Calculated properties

Sb2SeTe2 in P1, no. 1; PBE0@PBE; calculated maximum gap around the Fermi energy 1.208 eV; calculated E_gap (HOMO-LUMO) 1.208 eV [experiment: Sb2SeTe2 (alloy, R-3m): band gap = 0.24 eV (300 K, infrared transmission)]
InAl3As4 in Cm, no. 8; PBEsol; calculated maximum gap around the Fermi energy 1.169 eV; calculated E_gap (HOMO-LUMO) 1.169 eV
TiSiO4 in C2, Ta substituting for Ti, 1 in 6; HSE06; calculated maximum gap around the Fermi energy 4.704 eV; calculated E_gap (HOMO-LUMO) 0.311 eV; total magnetic moment per cell 1 μB; largest atomic spin magnetic moment 0.327 μB
CaCl2-type GeO2, under -1% of biaxial strain in the (100) plane; HSEsol; calculated maximum gap around the Fermi energy 3.599 eV; calculated E_gap (HOMO-LUMO) 3.599 eV [experiment: unstrained GeO2 (rutile, P42/mnm): band gap = 4.68 eV]
HgZn3Se2Te2 in Pmm2; SCAN; calculated maximum gap around the Fermi energy 0.547 eV; calculated E_gap (HOMO-LUMO) 0.547 eV
Cd2MoWO8 in P2, no. 3; HSE06@PBE; calculated maximum gap around the Fermi energy 4.263 eV; calculated E_gap (HOMO-LUMO) 4.263 eV
SrCaW2O8 in I-4, no. 82, Ta_W defect (site 1 of 2), 1 in 4; WC; calculated maximum gap around the Fermi energy 3.953 eV; calculated E_gap (HOMO-LUMO) 0.000 eV
GeSi5 in P2/m, no. 10, B_Si defect (site 5 of 5), 5% B; PBEsol; calculated maximum gap around the Fermi energy 0.280 eV; calculated E_gap (HOMO-LUMO) 0.000 eV
Zn2SSe in R3m, no. 160, P_S defect, 25% P; LDA; calculated maximum gap around the Fermi energy 1.213 eV; calculated E_gap (HOMO-LUMO) 0.000 eV
Al4SeS3 in P3m1; PBE+rVV10L; calculated maximum gap around the Fermi energy 1.238 eV; calculated E_gap (HOMO-LUMO) 1.238 eV
Rb3Cr2Cl9 in P63/mmc, no. 194, Se_Cl defect (4-fold site), 1 in 18; r2SCAN; calculated maximum gap around the Fermi energy 1.266 eV; calculated E_gap (HOMO-LUMO) 0.749 eV
AlGaMgO4 in R3m, no. 160; HSE06@PBE; calculated maximum gap around the Fermi energy 4.634 eV; calculated E_gap (HOMO-LUMO) 4.634 eV
ZnHgSTe in P3m1, no. 156, V_Te^0 defect, 36-atom cell; PBE+D4; calculated maximum gap around the Fermi energy 0.353 eV; calculated E_gap (HOMO-LUMO) 0.353 eV
BaSr4O5 in Immm, no. 71; HSEsol; calculated maximum gap around the Fermi energy 3.892 eV; calculated E_gap (HOMO-LUMO) 3.892 eV
K3AuO in Pm-3m; LDA; calculated maximum gap around the Fermi energy 0.423 eV; calculated E_gap (HOMO-LUMO) 0.423 eV
WMoSe2Te2 in P3m1; HSE06 (remark: doubtful: the step to a band edge, which was taken from another method's bands, may not hold here); calculated maximum gap around the Fermi energy 1.160 eV; calculated E_gap (HOMO-LUMO) 1.160 eV